{"formula": "PtPd2Ge4", "sg": "R-3m", "case": "nickel at the platinum position (NiPt), 1/4 substitution", "xc": "SevenNet-l3i5 (machine-learned potential)", "energy of substitution [eV]": 0.47}
{"formula": "CN", "sg": "Pnnm", "case": "Al substituting for N, 1 in 16", "xc": "M06-SX", "calculated width of the largest electronic gap close to E_F [eV]": 4.397, "calculated electronic gap between occupied and empty levels [eV]": 4.397}
{"formula": "Ce3In2", "sg": "Immm", "xc": "PBEsol", "density of states within about 0.4 eV of the Fermi energy [states/eV per atom]": 4.136, "spin polarization P close to the Fermi level [%]": 47.74, "largest on-site spin moment [Bohr magnetons]": 0.830}
{"formula": "YGaAl6N8", "sg": "P-42m", "case": "neutral N vacancy (next to 3 Al and 1 Ga), 32-atom cell", "xc": "DD-RSH-CAM", "remark": "doubtful", "calculated width of the largest electronic gap close to E_F [eV]": 2.321, "total magnetization of the cell [Bohr magnetons]": 1}
{"formula": "CaTeO4", "sg": "I41/a", "case": "neutral Ca interstitial, 24-atom cell, from the pure elements", "xc": "LAK", "remark": "doubtful: it includes the strain energy of another functional's geometry", "E_f [eV]": -1.57}
{"formula": "AlTaSe3S", "sg": "C2/m", "xc": "r²SCAN+D3(BJ)", "calculated band gap [eV]": 0.00}
{"formula": "Zr5Ge3", "sg": "P63/mcm", "case": "Si substituting for Ge, 1 in 12", "xc": "optB88-vdW", "remark": "doubtful: it includes the strain energy of another functional's geometry", "energy of substitution [eV]": -0.10}
{"formula": "Ga4Al4ON7", "sg": "Cm", "case": "long dopant–dopant distance", "xc": "r2SCAN", "remark": "doubtful", "E(pair) − E(isolated defects) [eV]": 0.233}
{"formula": "NiSi", "sg": "Pmmn", "case": "gallium at the silicon position (GaSi), 1/16 substitution", "xc": "HSE06", "remark": "doubtful: it includes the strain energy of another functional's geometry", "energy of substitution [eV]": 0.09}
{"formula": "Y5Ir3", "sg": "P63/mcm", "xc": "HSE12s", "density of states within about 0.4 eV of the Fermi energy [states/eV per atom]": 0.606}
{"formula": "Al5Ga3P4As4", "sg": "Cm", "xc": "r²SCAN+D4", "volume [Å3/atom]": 21.9}
{"formula": "NiHf", "sg": "P31m", "xc": "WC", "remark": "doubtful: it includes the strain energy of another functional's geometry", "E_form [eV atom⁻¹]": -0.41, "experimental value": "NiHf (Cmcm): formation enthalpy -96.7 kJ/mol, or -0.501 eV per atom (by direct synthesis calorimetry)"}
{"formula": "YPdZnGe2", "sg": "I-4m2", "case": "lithium at the palladium position (LiPd), 1/5 substitution", "xc": "r²SCAN+SOC", "density of states within about 0.4 eV of the Fermi energy [states/eV per atom]": 0.214}
{"formula": "Nb5Co6Pt", "sg": "Immm", "xc": "LDA", "density of states within about 0.4 eV of the Fermi energy [states/eV per atom]": 1.102}
{"formula": "TaIr4Al5", "sg": "P4/mmm", "case": "indium at the aluminum position (InAl) (site 2 of 3), 1/20 substitution", "xc": "HSE06", "density of states within about 0.4 eV of the Fermi energy [states/eV per atom]": 0.178}
{"formula": "Ag3Te", "sg": "Pm-3m", "case": "lead at the silver position (PbAg), 1/24 substitution", "xc": "MS-PBEl", "density of states within about 0.4 eV of the Fermi energy [states/eV per atom]": 0.223}
{"formula": "Sc5Sb4Se", "sg": "Immm", "case": "(100) surface, 8.1 Å film", "xc": "PET-OMat-S (machine-learned potential)", "γ_surf [J/m2]": 0.93}
{"formula": "Zr5Ru", "sg": "C2/m", "case": "(100) surface, 5.1 Å film", "xc": "r²SCAN+SOC", "remark": "doubtful: it includes the strain energy of another functional's geometry", "γ_surf [J/m2]": 1.61}
{"formula": "LaCoPdSb2", "sg": "P4/nmm", "case": "(110) surface, 6.8 Å thick", "xc": "HSE12s", "calculated band gap [eV]": 0.00}
{"formula": "SrSnS2", "sg": "Pmn21", "case": "(110) surface, 11.7 Å thick", "xc": "HSE12", "calculated minimum direct band gap [eV]": 1.083}
{"formula": "CaScTaIr2", "sg": "I-4m2", "xc": "MS-B86bl", "remark": "doubtful: it includes the strain energy of another functional's geometry", "E_form [eV atom⁻¹]": -0.52}
{"formula": "HfFePtAl", "sg": "F-43m", "case": "(110) surface, 8.7 Å thick", "xc": "HSE06", "calculated band gap [eV]": 0.00}
{"formula": "Ba3NiSb2O9", "sg": "P-3m1", "case": "tin at the antimony position (SnSb), 1/4 substitution", "xc": "r2SCAN", "remark": "doubtful: the moment doesn't fit the electron count, so bands are partly filled on this k-mesh", "total magnetization of the cell [Bohr magnetons]": 3.171, "largest on-site spin moment [Bohr magnetons]": 1.736}
{"formula": "Sb2SSeTe", "case": "neutral sulfur vacancy (VS) (site 1 of 2) in a sheet, 20-atom supercell", "xc": "HSEsol", "calculated width of the largest electronic gap close to E_F [eV]": 0.782, "calculated electronic gap between occupied and empty levels [eV]": 0.233}